| Formula | Symmetry | observed | Functional | Result |
|---|---|---|---|---|
| γ-CuMoO4 | - | - | r²SCAN shifted to the HSE06 gap | refractive index at long wavelengths 2.19; electronic permittivity 4.80; refractive index at 589 nm 2.27; birefringence at long wavelengths 0.235; birefringence at 589 nm 0.301; Abbe number 18 |
| F6HgIrTl | P-31c, trigonal | - | r²SCAN shifted to the HSE06 gap | refractive index at long wavelengths 1.89; electronic permittivity 3.56; refractive index at 589 nm 2.16; birefringence at long wavelengths 0.279; birefringence at 589 nm 0.595; onset of direct absorption at 1 per μm 2.54 eV |
| C17H17ClN2O2 | Pc, monoclinic | - | r²SCAN+rVV10 shifted to the HSE06 gap | refractive index at long wavelengths 1.89; electronic permittivity 3.57; refractive index at 589 nm 2.03; birefringence at long wavelengths 0.659; birefringence at 589 nm 0.929; onset of direct absorption at 1 per μm 3.08 eV |
| C20H15OPS2 | P-1 | - | r²SCAN+rVV10 shifted to the HSE06 gap | refractive index at long wavelengths 1.92; electronic permittivity 3.68; refractive index at 589 nm 2.02; birefringence at long wavelengths 0.259; birefringence at 589 nm 0.380; Abbe number 10 |
| ordered Rb1.5Na0.5AuBi | Pm, monoclinic | - | r²SCAN shifted to the HSE06 gap + spin-orbit coupling | refractive index at long wavelengths 3.04; electronic permittivity 9.26; refractive index at 589 nm 3.91; birefringence at long wavelengths 0.695; birefringence at 589 nm 1.559; onset of direct absorption at 1 per μm 1.32 eV |
| Mg3N2 | Ia-3, cubic | Mg3N2 (Ia-3): refractive index = 2.3 (film, at 886 nm, spectroscopic ellipsometry) | r²SCAN shifted to the HSE06 gap | refractive index at long wavelengths 2.13; electronic permittivity 4.55; refractive index at 589 nm 2.25; Abbe number 10; onset of direct absorption at 1 per μm 2.76 eV; calculated onset above band gap 0.01 eV |
| C11H11NO6 | P-1, triclinic | - | r²SCAN+rVV10 shifted to the HSE06 gap | refractive index at long wavelengths 1.74; electronic permittivity 3.02; refractive index at 589 nm 1.78; birefringence at long wavelengths 0.466; birefringence at 589 nm 0.528; Abbe number 22 |
| BiBr6CaRb | P312, trigonal | - | r²SCAN shifted to the HSE06 gap + spin-orbit coupling | refractive index at long wavelengths 1.93; electronic permittivity 3.72; refractive index at 589 nm 2.04; birefringence at long wavelengths 0.018; birefringence at 589 nm 0.026; Abbe number 10 |
| GaP2Rb3 | Ibam, orthorhombic | - | r²SCAN+rVV10 shifted to the HSE06 gap | refractive index at long wavelengths 2.51; electronic permittivity 6.32; refractive index at 589 nm 2.95; birefringence at long wavelengths 0.141; birefringence at 589 nm 0.170; onset of direct absorption at 1 per μm 1.54 eV |
| HHfISe | R3m, rhombohedral | - | r²SCAN+rVV10 shifted to the HSE06 gap | refractive index at long wavelengths 2.79; electronic permittivity 7.81; refractive index at 589 nm 3.03; birefringence at long wavelengths 0.143; birefringence at 589 nm 0.207; onset of direct absorption at 1 per μm 2.95 eV |
| Cl6Fr2LiYb | Fm-3m, cubic | - | r²SCAN+rVV10 shifted to the HSE06 gap | refractive index at long wavelengths 1.69; electronic permittivity 2.86; refractive index at 589 nm 1.72; Abbe number 34; onset of direct absorption at 1 per μm 3.51 eV; calculated onset above band gap 0.04 eV |
| Ba2CaN4Os | Pmmn, orthorhombic | - | r²SCAN shifted to the HSE06 gap | refractive index at long wavelengths 2.95; electronic permittivity 8.73; refractive index at 589 nm 2.41; birefringence at long wavelengths 0.270; birefringence at 589 nm 1.606; onset of direct absorption at 1 per μm 1.10 eV |